Calculated properties

We ran r²SCAN on ordered Ga0.5Al0.5PO4 (space group C2) and found that its ρ is 2.78 g/cc, its E_compound − E_competing phases is 8 meV atom⁻¹ and its E_coh is 5.57 eV atom⁻¹.

When La2FeAlO6 (space group Cmmm) is calculated with r2SCAN+U, the max. atomic moment is 3.89 Bohr magnetons, the μ0M is 0.00 T and the E(lowest non-FM order) − E(FM) is -186 meV per magnetic atom.

When BaFe2OSe2 (space group Pmmn) is calculated with r²SCAN, the calculated minimum direct band gap is 1.21 eV.

When AlAsO3 (space group Pnma) is calculated with HSE, the calculated minimum direct band gap is 4.96 eV.

When Mg2AlTaN4 (space group P2/c) is calculated with r²SCAN, the formation energy is -1.3 eV atom⁻¹.

When CsZr2V3O12 (space group R-3c) is calculated with GGA-PBEsol, the formation energy is -2.8 eV atom⁻¹.

As measured, Li2MoO4 (R-3) has a volume of 13.49 Å³/atom (150 K, diffraction). We ran HSE on Li2MoO4 (space group I-4) and found that its cell volume per atom is 14 Å^3/atom.

When Ag6Al2Ge2O9 (space group P1) is calculated with an optimally tuned hybrid (PBE-based, with a spin-orbit correction), the min. direct gap minus Eg (optimally tuned hybrid DFT) is 0.11 eV.

We ran r2SCAN+U on KMn4NCl6 (space group P3) and found that its formation energy is -1.4 eV atom⁻¹.

We ran r2SCAN+D4 on YNbN2I2 (space group P21/m) and found that its ρ is 5.05 g/cc.

We ran r²SCAN on CeCo2Al9 (space group P6/mmm) and found that its ρ is 4.08 g/cc, its E_coh is 4.20 eV atom⁻¹ and its DOS(EF) is 0.41 per eV per atom.

We ran r²SCAN on HfVO4 (space group Imma) and found that its formation energy is -3.1 eV atom⁻¹.